Computed values

rSCAN predicts that ordered Ba₀.₅Ca₀.₅Mg₂As₂ (P2/m) has a calculated band-gap energy of 1.46 eV.

DFT (PBE) predicts that ordered InP₀.₇₅Sb₀.₂₅ (R3m) (remark: doubtful: it includes the strain energy of another functional's geometry) has a formation energy from the elements of -0.15 eV per atom.

optB86b-vdW predicts that Cu₂Ni (Fm3̄m) has a K_0 of 125 GPa.

DFT (PBEsol) gives ordered Sr₀.₅Ca₀.₅F₂ (P4/nmm) a calculated band-gap energy of 7.00 eV.

DFT (PBE) gives Cu₂SrO₃ (Cmmm) (-3% biaxial strain in the (001) plane, other dimensions held) a DOS within ~0.2 eV of E_F of 0.300 states/eV per atom and an elastic strain energy of 36.54 meV atom⁻¹.

r2SCAN meta-GGA gives TaGe (F-43m) a DOS within ~0.2 eV of E_F of 0.699 states/eV per atom and an average Fermi velocity of 4.242 10⁵ m/s.

r2SCAN+rVV10 gives Ba3ZrTi2O9 (P-3m1) (remark: doubtful: it includes the strain energy of another functional's geometry) a formation energy from the elements of -3.55 eV per atom.

PET-OMat-S+D3(BJ) (machine-learned potential) predicts that Al3NO3 (R-3m) has a mean atomic volume of 9.2 Å^3/atom.

DFT (PBEsol) predicts that ordered Ga₀.₈₇₅Al₀.₁₂₅P (P4̄m2) (-1.2% biaxial strain in the (001) plane) has a mean atomic volume of 19.9 Å^3/atom.

PBE+U gives CrCs₃F₆ (Fm3̄m) a largest local spin magnetic moment μ_spin of 2.920 μB.

PET-OMat-S (machine-learned potential) gives HfNiSi2 (P4/mmm) a Voigt–Reuss–Hill shear modulus of 54.01 GPa, a VRH Young's modulus of 142.8 GPa, a stiffness matrix element C11 of 182.1 GPa, a stiffness matrix element C12 of 117.5 GPa, a stiffness matrix element C13 of 96.49 GPa and a stiffness matrix element C33 of 222.1 GPa.

DFT (PBE) gives NbTa₃HfC₅ (Imm2) (+0.75% biaxial strain in the (001) plane) a first-shell Nb bond distance (max.) of 2.272 Å and a lattice strain Δd/d_0 of the (001) planes of -0.414 %.

DFT (PBEsol) predicts that Ni₃Pt₂Co₃ (Pm) has a formation energy from the elements of 0.04 eV per atom.

Experiment gives GaN (F-43m) a highest zone-centre phonon of 552 cm⁻¹. PBE+D3 gives cubic GaN (remark: without LO-TO splitting) a top zone-centre optical mode of 530 cm⁻¹.

DFT (PBE) gives AlZr₃N (Cmcm) (-0.5% biaxial strain in the (001) plane) a mean atomic volume of 17.5 Å^3/atom.

Measurements on Pd (Fm-3m) find a volume of 14.75 Å³/atom (diffraction). DFT-LDA predicts that Pd (Fm-3m) has a mean atomic volume of 14.2 Å^3/atom.